Computed values

| Formula | Space group | experiment | Method | Volume per atom [Å3/atom] |
|---|---|---|---|---|
| ScF3 (scandium trifluoride) | Fd-3m | ScF3 (Pm-3m): volume 16.15 Å³/atom (300 K, diffraction) | PBE | 20.6 |
| LaSeBr | R-3m | - | HSEsol | 33.6 |
| La2Cr2O5N | P1 | - | r2SCAN+rVV10 | 11.6 |
| Li2BeH4 (lithium tetrahydroberyllate) | Fd-3m | Li2BeH4 (P21/c): volume 8.76 Å³/atom (293 K, diffraction) | PBE | 7.4 |